Crystal & Space group & Case & Theory & Remark & Result & measured \\
\hline
trigonal Co1 P1 Sc1 & P31m & $\mathrm{Co_{Sc}}$[0], supercell size: 27 atoms & PBEsol+DMFT & - & largest screened d-shell local moment in the paramagnetic phase 0.722 Bohr magnetons; largest instantaneous d-electron local moment 1.571 Bohr magnetons & - \\
Hf4SbAs2P & P-6m2 & Ga substituting for Sb, 1 in 4 & r2SCAN+D3(BJ)+SOC & doubtful: it includes the strain energy of another functional's geometry & substitution energy E$_{sub}$ 0.9 eV & - \\
trigonal magnesium iodide & P3m1 & $\mathrm{Te_{I}}$ (site 3 of 6), 1 of 24 replaced & PET-OMat-S+D3(BJ) (machine-learned potential) & - & substitution energy E$_{sub}$ 2.2 eV & - \\
orthorhombic Ag4 Ca1 Ge3 Sc1 Sr1 & I2$_1$2$_1$2$_1$ & - & r2SCAN meta-GGA & - & computed VBM–CBM gap 0.0 eV & - \\
tetragonal Al2 Ni1 Ti1(110) surface & P4/mmm & d$_{slab}$ = 8.0 Å & MACE-MPA-0 (machine-learned potential) & - & surface energy per unit area 1.6 J m-2 & - \\
Ge1 Nb1 Te4 & - & $\mathrm{V_{Te}}$[0] (next to 2 Nb and 3 Te) in a sheet, 36-atom supercell, elemental reference states & DFT (PBEsol) & doubtful: the cells may differ in a second way, such as a distortion that only some of them made, so their differences needn't come from the stated change & defect formation energy 1.0 eV & - \\
monoclinic barium aluminate & P2$_1$/m & - & LMBJ & doubtful & reciprocal of the direction-averaged inverse hole effective mass 2.646 mₑ & - \\
orthorhombic lead diselenide & Pnnm & $\mathrm{V_{Se}}$[0], supercell size: 24 atoms & DFT (PBEsol) & - & mean outward relaxation of the nearest neighbours around the defect -0.278 Å; largest displacement magnitude among host-lattice atoms 0.303 Å & - \\
monoclinic Co2 Fe8 Si1(100) surface & C2/m & d$_{slab}$ = 20.6 Å & r2SCAN meta-GGA & - & electron work function 4.4 eV & - \\
tetragonal Pt9 Ti2 Zr1 & P4/mmm & - & HSE06 hybrid DFT & doubtful: the average over energy may be far from the value at the Fermi level itself, and can even change the other way & electronic DOS in a window of about ±0.4 eV centered on the Fermi energy 0.287 states/eV per atom & - \\
hexagonal Al3 Ga2 Ru1 Sc3 & P$\bar{6}$2m & - & HSE06 hybrid DFT & - & C$_{33}$ 190.8 GPa; C$_{44}$ 90.43 GPa; Poisson's ratio (Hill) 0.217; v$_L$ (polycrystal) 6.516 km s⁻¹; transverse wave speed c$_T$ in a polycrystalline solid 3.916 km s⁻¹; elastic-constant Debye temperature T$_D$ 495.4 K & - \\
orthorhombic Pd3 Pt1 W2(110) surface & Pmm2 & d$_{slab}$ = 4.5 Å & EAM (force field) & - & surface energy per unit area 1.8 J m-2 & - \\
tetragonal Hf5 Pd3(110) surface & P4/mmm & d$_{slab}$ = 9.1 Å & MVS & - & electronic DOS in a window of about ±0.2 eV centered on the Fermi energy 0.727 states/eV per atom & - \\
orthorhombic Al1 Nb1 Ru3 Ti1(010) surface & Amm2 & d$_{slab}$ = 4.3 Å & rMS-RPBEl & - & electron work function 4.4 eV & - \\
orthorhombic TlO$_4$Cl(100) surface & Pnma & d$_{slab}$ = 9.3 Å & HSE06 hybrid DFT & - & computed E$_g$^dir 6.249 eV & - \\
rhombohedral Mg1 Ni1 O3 & R$\bar{3}$ & $\mathrm{V_{O}}$[0], supercell size: 40 atoms & HSE06 hybrid DFT & - & computed maximum gap around the Fermi energy 2.308 eV; computed energy of the lowest unoccupied state relative to the highest occupied state 2.308 eV; net μ$_{spin}$ per cell 2 Bohr magnetons; largest atomic spin magnetic moment 0.820 Bohr magnetons & - \\
IrPd3 & I4/mmm & neutral Pd vacancy (site 1 of 2), 32-atom cell, Ir-rich & r2SCAN meta-GGA & - & defect formation energy 1.6 eV & - \\
Sr3Sb2S4Te2 & R-3m & neutral Te interstitial, 33-atom cell & r2SCAN+D3(BJ) & - & largest displacement magnitude among host-lattice atoms 1.093 Å & - \\
tetragonal Al5 Ni4 Ti1 & P4/mmm & $\mathrm{Co_{Ni}}$ (site 2 of 2), 1 of 16 replaced & DFT (PBEsol) & - & substitution energy E$_{sub}$ 0.2 eV & - \\
orthorhombic zinc diphosphide & Pna2$_1$ & - & HISS & - & computed E$_g$^dir 2.888 eV & ZnP2 (P41212): smallest direct gap 2.46 eV (optical spectra) \\
monoclinic ordered Hf$_{0.5}$Ti$_{0.5}$SSe & P2/m & $\mathrm{Sb_{Ti}}$, 1 of 4 replaced & r2SCAN+rVV10 & doubtful: it includes the strain energy of another functional's geometry & substitution energy E$_{sub}$ 3.9 eV & - \\
Ag2ClBr & Fmm2 & - & MACE-MPA-0 (machine-learned potential) & - & V/N 34 Å³ per atom & - \\
ZrTiPd2 & P4/mmm & (110) surface, 10.8 Å film & r2SCAN-L & - & electron work function 3.8 eV & - \\
orthorhombic ordered Hf$_{0.25}$Ti$_{0.75}$O$_2$ & Immm & - & PBE0 & - & computed VBM–CBM gap 4.4 eV & - \\